Calculated properties

Formula, Space group, expt., Method, Remark, Magnetic moment per atom [μ_B/atom]
Li2LuHfN3, R3m, -, r2SCAN, -, 0.00
LiNbO3-type FeGaO₃, -, "FeGaO3 (orthorhombic Pc2_1n, Pna21): saturation moment per atom 0.09 μB (ceramic, 5 K, vibrating sample magnetometry)", r²SCAN+U, -, 0.00
Hf2PdC, Cmcm, -, PBEsol, -, 0.00
orthorhombic GeN₂TeZr₆, "Pmmn, no. 59", -, r2SCAN, -, 0.00
trigonal HoTe₃, "P-3m1, no. 164", -, r²SCAN+D4, 4f moments left out, 0.00
tetragonal BaClInO₃Sr, "P4/nmm, no. 129", -, r²SCAN+rVV10, -, 0.00
monoclinic O₄Tl₂W, "C2, no. 5", -, r²SCAN+rVV10, -, 0.00
orthorhombic AsGe₂KO₁₂Sr₂Y₂, "Ibca, no. 73", -, HSE06, -, 0.00